Computed values

| crystal | space group | case | measured | functional | remark | result |
|---|---|---|---|---|---|---|
| C14 Mn2Nb | - | - | - | GGA-PBEsol | - | mean density of states in a window of roughly ±0.4 eV centred on E_F 1.464 states/eV per atom; maximum local spin moment 0.002 Bohr magnetons |
| tetragonal perovskite TiBaO3 | - | (001)-plane biaxial strain: -3.6%, cell clamped out of plane | unstrained TiBaO3 (P4mm): refractive index 2.4 (average index); unstrained TiBaO3 (tetragonal perovskite, P4mm): electronic permittivity 5.3 (single crystal, ellipsometry); unstrained TiBaO3 (tetragonal, P4mm): size of the birefringence 0.055 (single crystal, at 589 nm, 298 K, optically negative, nc < na) | GGA-PBE | - | lowest Γ-point phonon frequency excluding acoustic modes (imaginary reported as negative) 178.3 cm⁻¹; average high-frequency dielectric constant 5.856; polarization-averaged long-wavelength refractive index 2.420; signed birefringence (n_ε − n_ω) -0.212 |
| GaAlCu2O4 | #164 | - | - | GGA-PBE | without LO-TO splitting | highest Γ-point phonon frequency 747 cm⁻¹ |
| trigonal Te | P3121 | +1% biaxial strain in the (0001) plane | unstrained Te (P3121): band gap 0.33 eV (298 K) | PBEsol+D3(BJ) | - | computed bandgap 0.0 eV |
| TlIn3SbBi3 | #38 | -1.5% (001) biaxial strain | - | GGA-PBE | - | strain energy per atom 2.209 meV/atom; direction-averaged in-plane stress σ_ip (positive for tension) -0.782 GPa |
| NbHf2Sr3O9 | #123 | - | - | SCAN | doubtful: it includes the strain energy of another functional's geometry | E_form -3.5 eV per atom |
| Zr3SrBa2O9 | #123 | - | - | GGA-PBE | without LO-TO splitting | highest Γ-point phonon frequency 740 cm⁻¹ |
| InCu | #123 | initially P4/mmm | - | DFT-LDA | - | mean density of states in a window of roughly ±0.2 eV centred on E_F 0.336 states/eV per atom; mean Fermi speed 11.25 10⁵ m/s |
| TaTiHfN3 | #164 | - | - | DFT-LDA | - | cell volume per atom 10 Å^3/atom |
| Zn3Pb2P2O2 | #139 | under uniaxial strain of -1.2% in the [100] direction | - | PBE+D3(BJ) | - | cell volume per atom 16 Å^3/atom |
| YGdP2 | #166 | - | - | GGA-PBE | - | net magnetization 1.7 Bohr magnetons per atom |
| CrZnCu2O4 | #20 | - | - | PBE+U | - | net magnetization 0.2 Bohr magnetons per atom |
| Cd6SSe5 | #146 | - | - | GGA-PBEsol | - | cell volume per atom 28 Å^3/atom |
| NiI2 | - | freestanding sheet | - | GGA-PBE | - | average distance from each atom to its closest neighbor 2.747 Å; vertical distance between the top and bottom atoms 3.030 Å; a 3.969 Å; ⟨d_NN⟩ (I site, 3-fold coordination) 2.747 Å |
| GaScO3 | #12 | same cell size and shape as LuGaO3 | - | GGA-PBE | doubtful | reciprocal of the direction-averaged inverse hole effective mass 1.540 m_e |
| BAlP2 | #115 | - | - | MACE-MPA-0 (machine-learned potential) | - | G_VRH 41.82 GPa; VRH Young's modulus 106.8 GPa; elastic modulus C11 127.6 GPa; elastic modulus C12 30.82 GPa; elastic modulus C13 64.90 GPa; elastic modulus C33 165.5 GPa |
| HgCdSSe | #160 | - | - | HSE06 hybrid DFT | - | computed bandgap 0.8 eV |
| SnF2 | #92 | -1% (110) biaxial strain | - | GGA-PBE | - | strain energy per atom 0.345 meV/atom; direction-averaged in-plane stress σ_ip (positive for tension) -0.283 GPa |
| Pb3STe2 | #139 | I4/mmm ordered phase | - | PBEsol0 | - | computed bandgap 1.2 eV |
| LiNaClBr | #160 | under uniaxial strain of -2.25% in the [0001] direction | - | GGA-PBE | - | cell volume per atom 22 Å^3/atom |
| InGa3N3Sb | Pmm2 | +0.8% uniaxial strain along [100] | - | GFN1-xTB (tight binding) | - | strain energy per atom 0.285 meV/atom; σ_uniaxial (tensile > 0) 0.439 GPa |
| MoPdTe4 | #10 | - | - | optB88-vdW | - | E_form -0.1 eV per atom |
| As2Sb2SeTe5 | Pm | - | - | HSE06@PBE | - | computed bandgap 0.6 eV |
| Bi2SeTe2 | #166 | - | band gap 0.3 eV | HSEsol | - | computed smallest valence-to-conduction band gap at the same k-point 0.329 eV |